1. trigonal ZnHgSeTe in P3m1, +1.5% biaxial strain in the (11-20) plane: PET-OMat-S (machine-learned potential) (remark: without LO-TO splitting) ω_max(Γ) 182 1/cm
2. monoclinic Sb5AlP6 in Pm: PBE theoretical band gap 0.00 eV
3. hexagonal YBaSiH in P-6m2: PBEsol density 4.376 g/cm³, average nearest-neighbor distance 2.588 Å, a-axis lattice constant 4.857 Å, unit-cell edge length c 4.742 Å, avg. 1NN shell distance (Y site) 2.371 Å
4. rhombohedral perovskite NbKO3: PBE E_f -2.56 eV atom⁻¹; vs experimental value: NbKO3 (orthorhombic perovskite, Amm2): formation enthalpy -1336 kJ/mol (powder, 298 K, oxide melt solution calorimetry with thermochemical cycle)
5. wurtzite GaN in P63mc: PBE V/N 11.7 Å3/atom; vs experimental value: volume 11.52 Å³/atom (diffraction)
6. rhombohedral SrPbF2I2 in R-3m: PBE+D3 V/N 30.1 Å3/atom
7. MoSe2, sheet: revPBE+SOC ionization potential 5.13 eV
8. orthorhombic Al6InP5As2 in Imm2: HSEsol theoretical band gap 1.82 eV
9. tetragonal Zr2HfGeO8 in I-4, +1% biaxial strain in the (001) plane, other dimensions held: PBEsol theoretical lowest direct bandgap 4.203 eV
10. tetragonal ZnPtY2 in P4/mmm, +0.5% biaxial strain in the (001) plane: r²SCAN V/N 22.0 Å3/atom
11. monoclinic AlBN2 in C2/m: r²SCAN (remark: doubtful: it includes the strain energy of another functional's geometry) E_f -0.94 eV atom⁻¹
12. ε-InSe in P-6m2: r2SCAN+rVV10 V/N 29.4 Å3/atom